DFT results

We ran r2SCAN meta-GGA on ordered Ti₀.₅Hf₀.₅N (R-3m, No. 166) (P = 2 GPa) and found that its lattice constant a is 3.109 Å, its lattice constant c is 15.07 Å, its density is 10.04 g/cm³, its mean distance to the nearest neighbour is 2.182 Å, its shortest distance from Hf to its first shell of neighbours is 2.209 Å and its longest distance from Hf to its first shell of neighbours is 2.209 Å.
When WPd₆Ga (P4/mmm, No. 123) is calculated with r2SCAN meta-GGA, the lattice constant a is 3.888 Å, the lattice constant c is 7.842 Å, the density is 12.49 g/cm³, the mean distance to the nearest neighbour is 2.735 Å, the shortest distance from Pd to its first shell of neighbours is 2.730 Å and the longest distance from Pd to its first shell of neighbours is 2.793 Å.
When C₆H₁₄N₂O₁₀ (P-1, No. 2) is calculated with r2SCAN+D3(BJ) (remark: doubtful: two programs disagree under rVV10), the lattice constant a is 4.650 Å. Measurements on it find a = 4.731, b = 7.883, c = 8.059 Å (single crystal, 93 K, single-crystal X-ray diffraction, on the paper's own axes).
When ordered Sn₀.₄Ge₀.₆Se₀.₄Te₀.₆ (Imm2, No. 44) (uniaxial strain ε = -1.5% along [001]) is calculated with r2SCAN meta-GGA, the lattice constant a is 4.187 Å, the lattice constant b is 6.047 Å, the lattice constant c is 22.13 Å, the density is 5.904 g/cm³, the mean distance to the nearest neighbour is 2.799 Å and the shortest distance from Ge to its first shell of neighbours is 2.652 Å.
When In₄SiO₈ (C2/m, No. 12) (P = 16 GPa) is calculated with r2SCAN meta-GGA, the lattice constant a is 12.74 Å, the lattice constant b is 3.108 Å, the lattice constant c is 9.311 Å, the density is 6.931 g/cm³, the mean distance to the nearest neighbour is 1.928 Å and the shortest distance from Si to its first shell of neighbours is 1.657 Å.
We ran r2SCAN meta-GGA on TiSiP (P4/nmm) (+1.5% uniaxial strain along [110]) and found that its lattice constant a is 3.410 Å, its lattice constant c is 7.690 Å, its density is 3.971 g/cm³, its mean distance to the nearest neighbour is 2.497 Å, its shortest distance from Si to its first shell of neighbours is 2.392 Å and its longest distance from Si to its first shell of neighbours is 2.695 Å.
When Ti₃Ni₄Ge₂Si₂ (Immm, No. 71) (under biaxial strain of -2% in the (001) plane) is calculated with r2SCAN meta-GGA, the lattice constant a is 3.656 Å, the lattice constant b is 6.207 Å, the lattice constant c is 12.45 Å, the density is 6.819 g/cm³, the mean distance to the nearest neighbour is 2.376 Å and the shortest distance from Si to its first shell of neighbours is 2.253 Å.
We ran r2SCAN meta-GGA on BaMnOsO₆ (P312, No. 149) and found that its lattice constant a is 5.106 Å, its lattice constant c is 5.751 Å, its density is 6.119 g/cm³, its mean distance to the nearest neighbour is 1.988 Å, its shortest distance from Os to its first shell of neighbours is 1.930 Å and its longest distance from Os to its first shell of neighbours is 1.930 Å.
We ran HSE06 hybrid DFT on Ag₃AuHg₂O₈ (P-1, No. 2) (uniaxial strain ε = -2% along [100]) and found that its lattice constant a is 5.863 Å, its lattice constant b is 6.049 Å, its lattice constant c is 6.561 Å, its density is 9.689 g/cm³, its mean distance to the nearest neighbour is 2.042 Å and its shortest distance from Hg to its first shell of neighbours is 2.411 Å.
When CaIr₂In₂ (I4/mmm, No. 139) (uniaxial strain ε = +2% along [001]) is calculated with r2SCAN meta-GGA, the lattice constant a is 4.378 Å, the lattice constant c is 11.35 Å, the density is 9.985 g/cm³, the mean distance to the nearest neighbour is 2.727 Å, the shortest distance from Ir to its first shell of neighbours is 2.431 Å and the longest distance from Ir to its first shell of neighbours is 2.725 Å.
We ran r2SCAN meta-GGA on TiW₂TaC₄ (P2/m, No. 10) and found that its lattice constant a is 5.364 Å, its lattice constant b is 3.098 Å, its lattice constant c is 5.365 Å, its density is 12.73 g/cm³, its mean distance to the nearest neighbour is 2.184 Å and its β of the conventional cell is 109.4 °.
When FeCo4In5 (P4/mmm) (+0.8% uniaxial strain along [110]) is calculated with DFT (PBEsol), the lattice constant a is 3.070 Å, the lattice constant c is 15.69 Å, the density is 9.719 g/cm³, the mean distance to the nearest neighbour is 2.664 Å, the shortest distance from Fe to its first shell of neighbours is 2.732 Å and the longest distance from Fe to its first shell of neighbours is 3.220 Å.
When AgIn₂F₇ (R-3m, No. 166) (uniaxial strain ε = -1.5% along [0001]) is calculated with HSE06 hybrid DFT, the lattice constant a is 3.840 Å, the lattice constant c is 31.65 Å, the density is 5.799 g/cm³, the mean distance to the nearest neighbour is 2.179 Å, the shortest distance from Ag to its first shell of neighbours is 2.511 Å and the longest distance from Ag to its first shell of neighbours is 2.753 Å.
When YScAu₂Cd₂ (P4/mmm, No. 123) (under biaxial strain of -1.5% in the (110) plane) is calculated with r2SCAN meta-GGA, the lattice constant a is 3.676 Å, the lattice constant c is 9.132 Å, the density is 10.13 g/cm³, the mean distance to the nearest neighbour is 2.961 Å, the shortest distance from Au to its first shell of neighbours is 2.946 Å and the longest distance from Au to its first shell of neighbours is 3.676 Å.
We ran r2SCAN meta-GGA on Pb₇S₅Se₂ (C2/m, No. 12) and found that its lattice constant a is 18.59 Å, its lattice constant b is 4.267 Å, its lattice constant c is 10.45 Å, its density is 7.644 g/cm³, its mean distance to the nearest neighbour is 2.999 Å and its β of the conventional cell is 112.0 °.
When V5Ru2Fe (I4/mmm) (-1% uniaxial strain along [001]) is calculated with r2SCAN meta-GGA, the lattice constant a is 4.168 Å, the lattice constant c is 11.71 Å, the density is 8.373 g/cm³, the mean distance to the nearest neighbour is 2.525 Å, the shortest distance from V to its first shell of neighbours is 2.512 Å and the longest distance from V to its first shell of neighbours is 3.049 Å.
When Ba₂SrScO₆ (Fm-3m, No. 225) (P = 6 GPa) is calculated with r2SCAN meta-GGA, the lattice constant a is 8.586 Å, the density is 5.281 g/cm³, the mean distance to the nearest neighbour is 2.248 Å, the shortest distance from Sc to its first shell of neighbours is 2.018 Å, the longest distance from Sc to its first shell of neighbours is 2.018 Å and the change in volume is -6.737 %.
We ran HSE06 hybrid DFT on Ga₂TeSe₄ (I4/m, No. 87) (uniaxial strain ε = +1% along [001]) and found that its lattice constant a is 7.648 Å, its lattice constant c is 6.515 Å, its density is 5.080 g/cm³, its mean distance to the nearest neighbour is 2.489 Å, its shortest distance from Ga to its first shell of neighbours is 2.435 Å and its longest distance from Ga to its first shell of neighbours is 2.435 Å.
We ran DFT (PBEsol) on ordered SnS₀.₂Se₀.₈ (C2/m, No. 12) (P = 3 GPa) and found that its lattice constant a is 13.62 Å, its lattice constant b is 4.116 Å, its lattice constant c is 10.06 Å, its density is 6.364 g/cm³, its mean distance to the nearest neighbour is 2.882 Å and its shortest distance from S to its first shell of neighbours is 2.846 Å.
When FeCo2Ni (I-4m2) (-0.8% biaxial strain in the (001) plane) is calculated with DFT (PBEsol), the lattice constant a is 3.464 Å, the lattice constant c is 6.997 Å, the density is 9.194 g/cm³, the mean distance to the nearest neighbour is 2.449 Å, the shortest distance from Ni to its first shell of neighbours is 2.449 Å and the longest distance from Ni to its first shell of neighbours is 2.462 Å.
When Zr₂Ta₃Cr (R-3m, No. 166) is calculated with r2SCAN meta-GGA, the lattice constant a is 5.666 Å, the lattice constant c is 12.24 Å, the density is 11.38 g/cm³, the mean distance to the nearest neighbour is 2.753 Å, the shortest distance from Ta to its first shell of neighbours is 2.615 Å and the longest distance from Ta to its first shell of neighbours is 3.221 Å.
When CaPdGa (P2₁/c, No. 14) (under biaxial strain of +2% in the (100) plane) is calculated with r2SCAN meta-GGA, the lattice constant a is 5.830 Å, the lattice constant b is 5.913 Å, the lattice constant c is 8.089 Å, the density is 5.663 g/cm³, the mean distance to the nearest neighbour is 2.659 Å and the shortest distance from Ga to its first shell of neighbours is 2.477 Å.
When CoCu (Amm2, No. 38) is calculated with DFT (PBEsol), the lattice constant a is 4.044 Å, the lattice constant b is 2.462 Å, the lattice constant c is 13.10 Å, the density is 9.358 g/cm³, the mean distance to the nearest neighbour is 2.434 Å and the shortest distance from Cu to another atom is 2.462 Å.
We ran r2SCAN meta-GGA on MgRu2P (Cmcm) and found that its lattice constant a is 3.115 Å, its lattice constant b is 12.00 Å, its lattice constant c is 6.106 Å, its density is 7.488 g/cm³ and its mean distance to the nearest neighbour is 2.393 Å.
We ran DFT (PBEsol) on NpCo2 (Fd-3m) (remark: doubtful: the run may have ended in a false, metastable or unconverged electronic or spin state) and found that its lattice constant a is 6.731 Å, its density is 15.46 g/cm³, its mean distance to the nearest neighbour is 2.517 Å, its shortest distance from Np to its first shell of neighbours is 2.791 Å and its longest distance from Np to its first shell of neighbours is 2.915 Å. As measured, it has a = 7.043 Å (diffraction).
We ran r2SCAN+D3(BJ) on HfTaW₆S₁₂Se₄ (Imm2, No. 44) (P = 2 GPa) and found that its lattice constant a is 3.232 Å, its lattice constant b is 48.94 Å, its lattice constant c is 5.595 Å, its density is 8.117 g/cm³, its mean distance to the nearest neighbour is 2.450 Å and its shortest distance from Se to its first shell of neighbours is 2.543 Å.
We ran r2SCAN meta-GGA on Sr₂W₃O₈ (C2/m, No. 12) and found that its lattice constant a is 12.33 Å, its lattice constant b is 5.864 Å, its lattice constant c is 4.957 Å, its density is 8.167 g/cm³, its mean distance to the nearest neighbour is 2.086 Å and its β of the conventional cell is 104.1 °.
We ran HSE06+D3 on C9H6CrO3 (P21/m) (at 1 GPa) and found that its lattice constant a is 5.868 Å, its lattice constant b is 10.68 Å, its lattice constant c is 6.379 Å, its density is 1.803 g/cm³, its mean distance to the nearest neighbour is 1.143 Å and its shortest distance from C to its first shell of neighbours is 1.078 Å. In experiments on C9H6CrO3 (P21/m), a = 6.023, b = 10.94, c = 6.517 Å (single crystal, 100 K, single-crystal X-ray diffraction, on the paper's own axes).
When beta-MoTe₂ (P = 2 GPa) is calculated with r2SCAN+D3(BJ), the lattice constant a is 6.309 Å, the lattice constant b is 3.482 Å, the lattice constant c is 13.37 Å, the density is 7.961 g/cm³, the mean distance to the nearest neighbour is 2.721 Å and the shortest distance from Te to its first shell of neighbours is 2.688 Å. In experiments on MoTe2 (1T' monoclinic, P21/m), a = 6.32, b = 3.469, c = 13.86 Å (single crystal, 300 K, single-crystal X-ray diffraction, on the paper's own axes). In experiments on MoTe2 (β, monoclinic, P21/m) at ambient pressure, the density is 7.67 g/cm³.
When MoRh₆Sn (P4/mmm, No. 123) (under biaxial strain of +2% in the (001) plane) is calculated with r2SCAN meta-GGA, the lattice constant a is 3.951 Å, the lattice constant c is 7.635 Å, the density is 11.59 g/cm³, the mean distance to the nearest neighbour is 2.708 Å, the shortest distance from Mo to its first shell of neighbours is 2.680 Å and the longest distance from Mo to its first shell of neighbours is 2.794 Å.
We ran r2SCAN meta-GGA on MgSnZnSe₃ (P3m1, No. 156) and found that its lattice constant a is 3.953 Å, its lattice constant c is 9.831 Å, its density is 5.559 g/cm³ and its mean distance to the nearest neighbour is 2.763 Å.
When TiSe2 (R-3m) (at 4 GPa) is calculated with r2SCAN+D3(BJ), the lattice constant a is 3.467 Å, the lattice constant c is 18.78 Å, the density is 5.243 g/cm³, the mean distance to the nearest neighbour is 2.518 Å and the shortest distance from Ti to another atom is 2.518 Å. As measured, TiSe2 (hexagonal, P-3m1) at ambient pressure has a density of 5.26 g/cm³.